DFT results

r2SCAN+rVV10 predicts that silicon monotelluride (space group Cmc2_1) (remark: doubtful: two programs disagree under rev-vdW-DF2) has a unit-cell parameter b of 14.72 angstrom.
Experiment gives C10H2CuF12O4 (P-1) a = 5.53, b = 6.038, c = 11.266 Å (248 K, X-ray diffraction, on the paper's own axes). r2SCAN+D3(BJ) predicts that C10H2CuF12O4 (space group P-1) (at 2 GPa) (remark: doubtful: two programs disagree under rVV10) has a unit-cell parameter b of 5.680 angstrom, a lattice constant c of 11.14 angstrom and a change in cell volume of -11.59 %.
r2SCAN+D3(BJ) gives C3Te2 (space group Cmce) a unit-cell parameter b of 5.902 angstrom, a lattice constant c of 13.42 angstrom, a density of 3.739 g/cc, a mean distance to the closest neighbouring atom of 1.530 angstrom, a min. C–1NN distance of 1.276 angstrom and a longest C–X distance (X = first-shell neighbor) of 1.276 angstrom.
DFT (PBEsol) predicts that MgHg5S6 (space group C222) (remark: doubtful) has a unit-cell parameter b of 17.53 angstrom.
r2SCAN+D3(BJ) gives CuAgC8P6 (space group Cm) (remark: doubtful) a unit-cell parameter b of 8.080 angstrom.
Experiment gives C14H12N2O4 (P-1) a = 3.804, b = 8.874, c = 9.876 Å (single crystal, 150 K, single-crystal diffraction, on the paper's own axes). r2SCAN+D3(BJ) predicts that C14H12N2O4 (space group P-1) (at 1.5 GPa) (remark: doubtful: the cell's symmetry or starting geometry may have kept it from a lower structure) has a unit-cell parameter b of 8.676 angstrom, a lattice constant c of 9.181 angstrom, a density of 1.684 g/cc and a change in cell volume of -8.369 %.
When NbTe2 (distorted 1T (1T') monoclinic, C2/m) is measured, a = 19.39, b = 3.642, c = 9.375 Å (300 K, X-ray diffraction, on the paper's own axes). When unstrained NbTe2 (C2/m) is measured, the density is 7.6 g/cm³. DFT (r2SCAN) gives distorted 1T-niobium(IV) telluride (-1% biaxial strain in the (100) plane) a unit-cell parameter b of 3.657 angstrom, a lattice constant c of 9.510 angstrom, a density of 7.054 g/cc, a mean distance to the closest neighbouring atom of 2.748 angstrom, a min. Te–1NN distance of 2.675 angstrom and a longest Te–X distance (X = first-shell neighbor) of 2.931 angstrom.
r2SCAN+D3(BJ) predicts that C5H7N3O3 (space group P2_1/c) (at 6 GPa) (remark: doubtful: two programs disagree under rVV10) has a unit-cell parameter b of 14.96 angstrom.
In the lab, unstrained Ga2S3 (α) shows a density of 3.65 g/cm³. DFT (r2SCAN) predicts that gallium sesquisulfide (space group Cm) (+1.6% uniaxial strain along [001]) has a unit-cell parameter b of 3.673 angstrom, a lattice constant c of 9.119 angstrom, a density of 3.227 g/cc, a mean distance to the closest neighbouring atom of 2.241 angstrom, a min. Ga–1NN distance of 2.186 angstrom and a longest Ga–X distance (X = first-shell neighbor) of 2.378 angstrom.
DFT (PBEsol) gives UFeSe3 (space group Cmcm) (remark: doubtful) a unit-cell parameter b of 10.68 angstrom, a lattice constant c of 9.132 angstrom and an avg. NN distance at the Se site (2 neighbors) of 2.430 angstrom.
DFT (PBEsol) predicts that LiAuH2S2 (space group Pm) (at 3 GPa) (remark: doubtful) has a unit-cell parameter b of 4.259 angstrom.
As measured, C10H8ClN3 (P-1) has a = 3.775, b = 10.059, c = 12.012 Å (single crystal, 100 K, single-crystal X-ray diffraction, on the paper's own axes). r2SCAN+D3(BJ) predicts that C10H8ClN3 (space group P-1) has a unit-cell parameter b of 9.919 angstrom, a lattice constant c of 11.99 angstrom, a density of 1.543 g/cc and a mean distance to the closest neighbouring atom of 1.169 angstrom.
When C2H6O6 (P21/c) is measured, b = 3.607 Å (298 K, powder X-ray diffraction, on the paper's own axes). HSE06+D3 gives C2H6O6 (space group P2_1/c) (at 6 GPa) a unit-cell parameter b of 3.097 angstrom, a lattice constant c of 11.12 angstrom, a density of 2.151 g/cc, a mean distance to the closest neighbouring atom of 1.115 angstrom, a min. O–1NN distance of 1.002 angstrom and a longest O–X distance (X = first-shell neighbor) of 1.373 angstrom.
In the lab, C8H6Cl2N2 (Pca21) shows a = 13.934, b = 5.64, c = 10.359 Å (293 K, diffraction, on the paper's own axes). r2SCAN+D3(BJ) predicts that C8H6Cl2N2 (space group Pca2_1) has a unit-cell parameter b of 5.608 angstrom, a lattice constant c of 10.34 angstrom, a density of 1.680 g/cc and a mean distance to the closest neighbouring atom of 1.242 angstrom.
In the lab, C2H6Zn (P21/c) shows b = 7.497 Å (single crystal, 150 K, single-crystal X-ray diffraction, on the paper's own axes). HSE06+D3 gives C2H6Zn (space group P21/c) a unit-cell parameter b of 6.827 angstrom, a density of 1.768 g/cc, a mean distance to the closest neighbouring atom of 1.187 angstrom, a cell angle beta (conventional cell) of 119.4 °, a min. C–1NN distance of 1.093 angstrom and a longest C–X distance (X = first-shell neighbor) of 1.094 angstrom.
In experiments on C10H24N2NiO6 (C2), a = 9.85, b = 6.428, c = 13.097 Å (single crystal, 150 K, single-crystal X-ray diffraction, on the paper's own axes). r2SCAN+rVV10 predicts that C10H24N2NiO6 (space group C2) (remark: doubtful: two programs disagree under rVV10) has a unit-cell parameter b of 6.369 angstrom.
DFT (PBEsol) gives PtAu2Ag4 (space group Cmmm) (remark: doubtful) a unit-cell parameter b of 19.96 angstrom.
As measured, C11H12FIN4O3 (P1) has a = 5.26, b = 7.157, c = 9.013 Å (single crystal, 293 K, single-crystal X-ray diffraction, on the paper's own axes). r2SCAN+D3(BJ) predicts that C11H12FIN4O3 (space group P1) has a unit-cell parameter b of 6.825 angstrom, a lattice constant c of 8.990 angstrom, a density of 2.068 g/cc, a mean distance to the closest neighbouring atom of 1.177 angstrom, a min. C–1NN distance of 1.075 angstrom and a longest C–X distance (X = first-shell neighbor) of 1.430 angstrom.
As measured, C16H22O8 (P-1) has a = 7.752, b = 9.354, c = 6.814 Å (293 K, X-ray diffraction, on the paper's own axes). rVV10 predicts that C16H22O8 (space group P-1) has a unit-cell parameter b of 7.539 angstrom, a lattice constant c of 9.183 angstrom, a density of 1.370 g/cc and a mean distance to the closest neighbouring atom of 1.152 angstrom.
HSE06+D3 gives C9H6FNO3Te (space group P-1) (remark: doubtful: two programs disagree under rVV10) a unit-cell parameter b of 6.806 angstrom.
r2SCAN+D3(BJ) gives C8H6BrN3O2 (space group P-1) (at 4 GPa) (remark: doubtful: two programs disagree under rVV10) a unit-cell parameter b of 9.204 angstrom and a min. N–1NN distance of 1.049 angstrom.
In the lab, HBr (Cmc21) shows a = 6.12, b = 5.44, c = 5.614 Å (diffraction, on the paper's own axes). In the lab, HBr (cubic, Fm-3m) shows a density of 2.78 g/cm³ (100 K). r2SCAN+D3(BJ) gives hydrogen bromide phase III (space group Cmc2_1) a unit-cell parameter b of 5.243 angstrom, a density of 3.060 g/cc, a mean distance to the closest neighbouring atom of 1.450 angstrom and a minimum distance from H to any other atom of 1.450 angstrom.
r2SCAN+D3(BJ) gives PdAu2F5 (space group C2/m) (remark: doubtful) a unit-cell parameter b of 10.34 angstrom, a min. Au–1NN distance of 2.078 angstrom and a longest Au–X distance (X = first-shell neighbor) of 2.078 angstrom.
In the lab, C30H36Br2N2O4 (P-1) shows a = 4.681, b = 8.334, c = 18.206 Å (153 K, X-ray diffraction, on the paper's own axes). r2SCAN+D3(BJ) predicts that C30H36Br2N2O4 (space group P-1) (at 1 GPa) has a unit-cell parameter b of 8.229 angstrom, a density of 1.696 g/cc, a mean distance to the closest neighbouring atom of 1.167 angstrom, a min. Br–1NN distance of 1.885 angstrom and a longest Br–X distance (X = first-shell neighbor) of 1.885 angstrom.
rVV10 predicts that C10H24P2O4 (space group C2/m) has a unit-cell parameter b of 8.627 angstrom, a density of 1.208 g/cc, a mean distance to the closest neighbouring atom of 1.213 angstrom, a min. O–1NN distance of 1.270 angstrom and a longest O–X distance (X = first-shell neighbor) of 1.270 angstrom.
In the lab, NaN3 (C2/m) shows a = 6.211, b = 3.658, c = 5.323 Å (on the paper's own axes). In the lab, NaN3 (F5_1, trigonal, R-3m) shows a density of 1.846 g/cm³. DFT (PBEsol) predicts that α-sodium azide has a unit-cell parameter b of 3.656 angstrom, a density of 1.870 g/cc, a mean distance to the closest neighbouring atom of 1.506 angstrom and a cell angle beta (conventional cell) of 108.7 °.
Experiment gives C6H14N2O10 (P-1) a = 4.731, b = 7.883, c = 8.059 Å (single crystal, 93 K, single-crystal X-ray diffraction, on the paper's own axes). r2SCAN+D3(BJ) gives C6H14N2O10 (space group P-1) a unit-cell parameter b of 7.797 angstrom, a lattice constant c of 8.007 angstrom, a density of 1.736 g/cc and a mean distance to the closest neighbouring atom of 1.068 angstrom.
Measurements on C22H18Cl2N2Pd (P-1) find a = 6.586, b = 7.314, c = 10.724 Å (single crystal, 200 K, single-crystal X-ray diffraction, on the paper's own axes). r2SCAN+D3(BJ) predicts that C22H18Cl2N2Pd (space group P-1) (remark: doubtful: two programs disagree under rVV10) has a unit-cell parameter b of 7.045 angstrom.
DFT (r2SCAN) predicts that BaIrGa2 (space group Cmcm) (remark: doubtful) has a unit-cell parameter b of 12.05 angstrom.
In experiments on C2H7NS (Cc), a = 5.187, b = 9.311, c = 8.847 Å (193 K, X-ray diffraction, on the paper's own axes). HSE06+D3 gives C2H7NS (space group Cc) (at 3 GPa) (remark: doubtful: two programs disagree under rVV10) a unit-cell parameter b of 8.250 angstrom and a lattice constant c of 8.775 angstrom.
DFT (r2SCAN) predicts that Sb4N6Se (space group Pnnm) has a unit-cell parameter b of 8.616 angstrom, a lattice constant c of 8.123 angstrom, a density of 4.633 g/cc, a mean distance to the closest neighbouring atom of 2.006 angstrom, a min. Se–1NN distance of 2.537 angstrom and a longest Se–X distance (X = first-shell neighbor) of 2.537 angstrom.
Experimentally, C3H20Cl2N2O5Pt (P-1) has a = 6.197, b = 8.163, c = 12.978 Å (single crystal, 150 K, single-crystal X-ray diffraction, on the paper's own axes). r2SCAN+D3(BJ) gives C3H20Cl2N2O5Pt (space group P-1) (at 2 GPa) (remark: doubtful: two programs disagree under rVV10) a unit-cell parameter b of 7.283 angstrom.